Simulation summary

Calculations on SbSe5 [P2/m] with HSE06 hybrid DFT yield an energy of formation of 0.07 eV/atom.
With PET-MAD-S 1.6 (machine-learned potential), we obtain for rhombohedral Pt4Ge4TeS3 [R3] an energy of formation of -0.60 eV/atom.
With SG4, we obtain for orthorhombic PdCu3 [Cmcm] an energy of formation of -0.06 eV/atom.
Calculations on tetragonal BaSr3Cl4I4 [I4mm] with r2SCAN+SOC yield an energy of formation of -2.42 eV/atom.
With optB88-vdW, we obtain for L21 AuAgZn2 an energy of formation of -0.16 eV/atom.
Calculations on SiTeS4 [P2/m] with r2SCAN+D3(BJ) yield an energy of formation of -0.27 eV/atom.
With MS2, we obtain for tetragonal Rb3KS2 [P-4m2] (remark: doubtful: it includes the strain energy of another functional's geometry) an energy of formation of -1.14 eV/atom.
Calculations on full-Heusler TiNi2Sn with HSE06 hybrid DFT yield an energy of formation of -0.52 eV/atom. As measured, TiNi2Sn (Fm-3m) has a formation enthalpy of -187 kJ/mol (298 K, direct reaction calorimetry).